First-principles data

* orthorhombic TiO2 in Pca2_1, fixed ZrO2 cell: DFT-PBE (remark: without LO-TO splitting) highest zone-center phonon frequency 727 cm⁻¹ [expt.: unstrained TiO2 (rutile, P42/mnm): highest zone-centre phonon = 826 cm⁻¹ (Raman)]
* orthorhombic CaFeB3O7 in Cmme: PBE+U formation energy -2.76 eV per atom
* Na2CoPbO4 in C2/m: DFT-PBEsol largest spin moment on one atom 2.588 μB
* tetragonal SnSb in P4/mmm: DFT-PBE (remark: without LO-TO splitting) highest zone-center phonon frequency 116 cm⁻¹
* monoclinic CdMnS2 in Cm, ε_[100] = +2.4%, uniaxial: PET-OMat-S+D3(BJ) (machine-learned potential) volume 23.2 Å³ per atom
* tetragonal In4PAsSb2 in I-4, (001) plane strained biaxially by +0.75%: DFT (LDA) strain normal to the (001) plane -0.854 %
* tetragonal ZnCu in P4mm: DFT-r2SCAN (remark: doubtful) density of states within about 0.2 eV of the Fermi level 0.228 states/eV per atom
* trigonal CoMn3Te4 in P-3m1: DFT-PBEsol (remark: not the ground state) density of states within about 0.2 eV of the Fermi level 0.950 states/eV per atom, spin polarisation near the Fermi level -34.16 %, largest spin moment on one atom 3.320 μB
* cubic BaPbTi2O6 in Fm-3m: DFT-PBE formation energy -2.69 eV per atom
* GaGe in P63mc: DFT-PBEsol density of states within about 0.2 eV of the Fermi level 0.382 states/eV per atom
* 2H-WSe2 in P63/mmc, -3.6% uniaxial strain along [0001]: PBE+D3(BJ) theoretical band gap 0.69 eV [expt.: unstrained WSe2 (2H, P63/mmc): band gap = 1.2 eV (bulk, indirect)]
* triclinic InGaAl2Sb4 in P1, P1 ordering, 54% unlike pairs: PET-OMat-S (machine-learned potential) energy relative to the Cm order with 46% unlike pairs 4.017 meV/atom
* Mg3ZnO4 in P4/mmm: vdW-DF-cx volume 9.7 Å³ per atom
* monoclinic Y3Sc4AlN8 in Pm: PBE0 theoretical smallest direct gap 2.004 eV
* rhombohedral Sb3As in R-3m, (0001) plane strained biaxially by -1.5%: DFT (LDA) lowest optical phonon at the zone centre (negative if imaginary) 43.53 cm⁻¹
* rock-salt RbI in Fm-3m, at a pressure of 1.5 GPa: PBE0@PBE theoretical smallest direct gap 5.757 eV [expt.: RbI (rocksalt, Fm-3m) at ambient pressure: band gap = 6.1 eV]
* Ge2TeSe in Pmc21, -3.6% uniaxial strain along [100]: GW (G0W0@PBE) theoretical smallest direct gap 0.879 eV
* cubic LaAlO3 in Pm-3m, (110) plane strained biaxially by +3%: SCAN energy relative to the unstrained cell 26.06 meV/atom, mean in-plane stress, positive in tension 12.56 GPa
* monoclinic Sn3Ge4Si3 in Cm, (11-20) plane strained biaxially by +1%: vdW-DF-C09 energy relative to the unstrained cell 2.115 meV/atom, mean in-plane stress, positive in tension 1.270 GPa
* monoclinic Cd2Hg2S2TeSe in Pm, ε_[001] = +1.6%, uniaxial: DFT-PBE longest distance from Se to its first shell of neighbours 2.744 Å, mean transverse strain -0.552 %
* vacancy-ordered double perovskite Rb2MoCl6: DFT-PBE density of states at the Fermi level 0.960 states/eV per atom, spin polarisation near the Fermi level 100 %
* ZrPdSi2 in Pmn21, on the lattice of ZrNiSi2: DFT-PBE density of states within about 0.2 eV of the Fermi level 0.252 states/eV per atom
* cubic NaInO in F-43m, fixed NaLiO cell: DFT-PBEsol theoretical band gap 0.00 eV
* tetragonal LaYAl2O6 in I-42m, ε_[100] = -1.2%, uniaxial: DFT-PBEsol hole mass (harmonic mean over directions) 0.986 m_e, energy relative to the unstrained cell 1.514 meV/atom, uniaxial stress, positive in tension -3.802 GPa